DFT-r2SCAN predicts that Al<sub>2</sub>CCr<sub>3</sub> (P4<sub>1</sub>32) (nonmagnetic calculation) has a V/N of 11.1 A^3/atom.

DFT-r2SCAN gives BaLa<sub>2</sub>O<sub>2</sub> (I4/mmm) a density ρ of 4.37 g/cm3, a signed distance to the hull of all other phases (positive above) of 28 meV/atom, a cohesive energy of 5.54 eV per atom and an electronic DOS g(E<sub>F</sub>) of 0.48 per eV per atom.

HSE06 with spin-orbit coupling where it matters, at 300 K predicts that Sr2MgTeO6 (C2/m) has a m*<sub>DOS</sub>,e (HSE06) of 0.42 m_0.

DFT-r2SCAN gives MnZnGe (P4/nmm) an average vacancy-set energy of 1.08 eV.

r²SCAN+U predicts that CuCrTeO6 (Pc) has a bulk modulus K of 189 GPa.

DFT (LDA) gives SrNi4Sn2 (I4/mcm) a formation energy per atom of -0.37 eV per atom.

DFT-r2SCAN gives a (21-32)-oriented BaCu<sub>2</sub>Pt<sub>3</sub> surface (P6/mmm) an E<sub>surf</sub> of 1.47 J m⁻².

r²SCAN+D4 predicts that SeSi<sub>2</sub> (Cmcm) has a density ρ of 3.26 g/cm3 and a signed distance to the hull of all other phases (positive above) of 53 meV/atom.

DFT-r2SCAN predicts that Cu<sub>2</sub>GeSTe<sub>2</sub> (Imm2) has a V/N of 23.8 A^3/atom.

G0W0@r²SCAN predicts that tribarium silicate (I4/mcm) has a calculated difference between the direct and fundamental G0W0 band gaps without excitonic effects of 0.03 eV.

r²SCAN+rVV10 gives Cu<sub>7</sub>Ni<sub>3</sub> (R-3m) (remark: the magnetic order is undecided) a largest site-resolved magnetic moment of 0.81 μ_B, a magnetization of 0.00 T, a Fermi-level spin polarization magnitude of 0.00 % and a magnetic energy difference ΔE = E<sub>other</sub> − E<sub>FM</sub> (lowest-energy other order) of -3 meV per magnetic atom.

DFT-HSE06 gives tetragonal strontium bismuth tantalum oxide a calculated E<sub>g</sub> (direct) of 4.18 eV. Experiment gives SrBi2Ta2O9 (Cmc21) a band gap of 3.94 eV (photoconductivity).

DFT-r2SCAN predicts that K<sub>2</sub>Se<sub>4</sub>Zn<sub>3</sub> (Ibam) has a G of 12 GPa and an E of 31 GPa.

DFT-r2SCAN predicts that Ba<sub>3</sub>Pt<sub>2</sub>Sb<sub>3</sub> (Cmcm) has a V/N of 31.8 A^3/atom.

DFT-r2SCAN predicts that a (101)-oriented GaPd<sub>2</sub>Sm surface (Pnma) (remark: on (101), S next to Ga and Sm, H to Pd and Sm) has a DFT-r2SCAN energy of side-by-side H<sub>2</sub>S dissociation products of -1.74 eV.

DFT-r2SCAN predicts that the (111) surface of TaRu2Pt (P4/mmm) has a work function φ of 4.93 eV.

RPA, on RPBE's structures predicts that a (001)-oriented PbPrRh<sub>2</sub> surface (Pmma) has a CO adsorption energy (RPA) of -0.15 eV.

DFT-r2SCAN gives lithium hexatitanate (C2/m) a magnetic moment of 0.00 μ_B/atom.

DFT-r2SCAN gives a (101)-oriented Ge<sub>6</sub>La<sub>5</sub> surface (Cmmm) a work function φ of 3.18 eV.

DFT-r2SCAN gives a (111)-oriented FeLa<sub>2</sub>O<sub>6</sub>Zn surface (C2/m) an E<sub>surf</sub> of 0.84 J m⁻².

r²SCAN+rVV10 gives Cu<sub>2</sub>RbSe<sub>4</sub>Ta (Ama2) a density ρ of 5.65 g/cm3, a signed distance to the hull of all other phases (positive above) of -11 meV/atom and a cohesive energy of 4.37 eV per atom.

DFT-r2SCAN gives a (310)-oriented Ba<sub>4</sub>O<sub>3</sub> surface (Pm-3m) a work function φ of 2.20 eV.

the RPA on parting layers (on PBEsol's orbitals, with r²SCAN+rVV10's spacing and relaxation) predicts that ilmenite-type TlSbO3 (R-3) has an exfoliation energy in the random phase approximation of 10.2 meV Å⁻².

DFT-HSE06 predicts that N<sub>2</sub>SrTi (P4/nmm) has a calculated E<sub>g</sub> (direct) of 1.99 eV, a density ρ of 4.72 g/cm3 and a signed distance to the hull of all other phases (positive above) of -147 meV/atom. In experiments on it, the band gap is 1.63 eV (polycrystal, optical absorption edge).